Calculated properties

vdW-DF-cx run on ordered Cs0.5Rb0.5Te (space group Pmc21, no. 26), biaxially strained by -1% in the (001) plane finished: computed electronic band gap = 0.9 eV
hybrid DFT (HSE06) run on LaSF (space group P-6m2) finished: computed electronic band gap = 2.5 eV; vs lab value: LaSF (P4/nmm): band gap 2.8 eV (optical absorption edge)